Simulation summary

GeBi4Te7 [#164], -0.75% uniaxial deformation along [1-100] / rVV10 / a 4.436 Å / mass per unit volume 7.188 g/cc / mean distance to the closest neighbouring atom 3.115 Å / distance from tellurium to the closest atom in its first coordination shell 3.068 Å / longest Te bond length in the first coordination shell 3.324 Å / ⟨ε⊥⟩ 0.232 %; vs experimental value: unstrained GeBi4Te7 (P-3m1): a = 4.348, c = 23.92 Å; unstrained GeBi4Te7 (hexagonal, P-3m1): density 7.61 g/cm³
SrCrO4 [I41/amd], on the lattice of CaCrO4 / PBEsol / mean distance to the closest neighbouring atom 1.755 Å / ⟨d⟩ from the Sr site to its 8 NNs 2.439 Å
CoNiSi4 [C2/m], +6.75% shear strain between [010] and [001] / PBEsol / mean distance to the closest neighbouring atom 2.279 Å / distance from cobalt to the closest atom in its first coordination shell 2.266 Å / longest Co bond length in the first coordination shell 2.339 Å
calcium mercury germanide Ca2Hg3Ge [#166] / PBE / computed VBM–CBM gap 0.0 eV
Si5C3Ge2 [#119], at a pressure of 6 GPa / MACE-MPA-0 (machine-learned potential) (remark: doubtful: it relaxed to a cell whose proportions differ from the given one's by over 8%) / mean atomic volume 13 Å3/atom
zirconium rhenium sulfide ZrReS4 [#187], +1% equibiaxial strain in (0001), other strain components zero / LDA+SOC / DOS near EF (about ±0.2 eV) 0.583 states/eV per atom
L12 Fe3Ge / MS2 / mean atomic volume 12 Å3/atom; vs experimental value: Fe3Ge (P63/mmc): volume 12.21 Å³/atom (diffraction)
HfTi2VO8 [Cmmm], -1.6% biaxial strain in the (010) plane / LDA / net spin moment 0.1 μB per atom
Pb3SeTe2 [#12] / PBEsol / mean atomic volume 32 Å3/atom
antifluorite sodium oxide, under +1.5% shear between [001] and [110] / PBEsol / conduction-band effective mass 0.32 m_e
intermetallic Mo3Ag [#10] / EAM (force field) / modulus of rigidity (Hill average) 91.09 GPa / aggregate Young's modulus Y (VRH) 236.9 GPa
GaAl5Sb3As3 [#156] / r2SCAN / enthalpy of formation -0.4 eV atom⁻¹